* hexagonal barium bromide (10-10), 21.9 Å slab: MS1 calculated bandgap energy 4.6 eV
* orthorhombic Al2 Co1 Y1 (001) in Cmcm, 14.0 Å slab: hybrid DFT (HSE06) calculated bandgap energy 0.0 eV
* PdTl2Br2Cl4 in I4/mmm: HSEsol calculated bandgap energy 1.4 eV
* tetragonal Au2 V3 (110) in I4/mmm, 4.3 Å slab: DFT (LDA) calculated bandgap energy 0.0 eV
* trigonal Al2 As2 B1 P1 (11-20) in P3m1, 7.5 Å slab: DFT-PBEsol calculated bandgap energy 0.7 eV
* monoclinic silver chromium thiophosphate in P2/c, ultrathin sheet, 2L: rVV10 (remark: not the ground state) calculated bandgap energy 0.9 eV [experiment: bulk AgCrP2S6 (P2/c): optical gap 1.32 eV (300 K, absorption onset from transmission and reflection)]
* tetragonal Co2 Fe2 Ni1 (110) in I4mm, 5.2 Å slab: DFT (r2SCAN) calculated bandgap energy 0.0 eV
* monoclinic ordered PtS0.5Te1.5 in C2/m, ultrathin sheet, number of layers: 1: r2SCAN+D3(BJ) calculated bandgap energy 0.5 eV
* Zr4Pt4SnGeSi2 in Pm: r2SCAN0 calculated bandgap energy 2.3 eV
* rhombohedral lead hafnate (11-20) in R-3, 5.6 Å slab: hybrid DFT (HSE06) calculated bandgap energy 4.0 eV [experiment: bulk PbHfO3 (perovskite, Pbam): band gap 3.4 eV (optical measurement)]
* orthorhombic Br1 Mn1 Sb1 Se2 (010) in Pnma, 7.9 Å slab: hybrid DFT (HSE06) (remark: not the ground state) calculated bandgap energy 2.2 eV
* rhombohedral As2 Pt1 Rb4 (11-20) in R-3m, 14.5 Å slab: AM05 calculated bandgap energy 0.0 eV
* Hf6AlAs2 in P-62m: MS-B86bl calculated bandgap energy 0.0 eV
* monoclinic Ag1 Cu1 Se2 Si1 Te2 Zn1 in C2: DFT (r2SCAN) calculated bandgap energy 0.4 eV
* rhombohedral B2 Ga3 N1 P4 (11-20) in R3m, 3.4 Å slab: HISS+SOC calculated bandgap energy 3.0 eV
* C1 Co4 Ga2 Mn2, (101) slab, approximately 8 Å thick, indexed in the unit cell of the ordered structure: hybrid DFT (HSE06) calculated bandgap energy 0.0 eV
* tetragonal Al1 La1 Mg1 Pd2 (100) in P4/nmm, 12.8 Å slab: HISS calculated bandgap energy 0.0 eV
* tetragonal Mo2 Rh1 V3 in P4/mmm: r2SCAN+SOC calculated bandgap energy 0.0 eV
* monoclinic Au1 La2 Rh2 in P2/m: r2SCAN-L calculated bandgap energy 0.0 eV
* hexagonal Ga1 In1 Y1 in P-62m: hybrid DFT (HSE06) calculated bandgap energy 0.0 eV
* hexagonal Ga1 Hf2 N1 (10-10) in P6_3/mmc, 13.8 Å slab: v2-sregTM calculated bandgap energy 0.0 eV
* Pb3SnS4 in P21/m, (010) surface, 8.3 Å film: hybrid DFT (HSE06) calculated bandgap energy 2.0 eV
* hexagonal Sn1 V1 (10-10) in P6/mmm, 12.5 Å slab: r2SCAN+SOC calculated bandgap energy 0.0 eV
* CsAu2F7 in C2/c, (001) surface, 6.3 Å film: DFT (r2SCAN) calculated bandgap energy 2.6 eV
* hexagonal Co1 Ge1 W1 (10-10) in P-62m, 20.7 Å slab: hybrid DFT (HSE06) calculated bandgap energy 0.0 eV
* AsSBr in P21/m, sheet, 3 layers: r2SCAN+D3(BJ)-ATM calculated bandgap energy 1.5 eV [experiment: bulk AsSBr (phase not stated): band gap 2.5 eV (temperature dependence of conductivity)]
* Sc2W2C3 in C2/m: WC calculated bandgap energy 0.0 eV
* hexagonal Cu1 Mg5 (10-10) in P-62m, 9.2 Å slab: hybrid DFT (HSE06) calculated bandgap energy 0.0 eV
* orthorhombic Co1 Fe2 Mn2 Ni1 Pd2 in Fmmm: hybrid DFT (HSE06) calculated bandgap energy 0.0 eV
* orthorhombic Mn1 O8 Sb2 V1 (010) in Cmmm, 9.8 Å slab: DFT-PBEsol calculated bandgap energy 0.0 eV
* hexagonal diamond silicon in P6_3/mmc: HSE12s calculated bandgap energy 0.9 eV [experiment: band gap 1.2 eV (4-layer polytype, optical transmission)]
* TlHgCl3 in Pnma, (010) surface, 8.6 Å film: HISS calculated bandgap energy 4.4 eV [experiment: bulk TlHgCl3 (Pnma): band gap 2.74 eV (single crystal, 292 K, optical absorption edge)]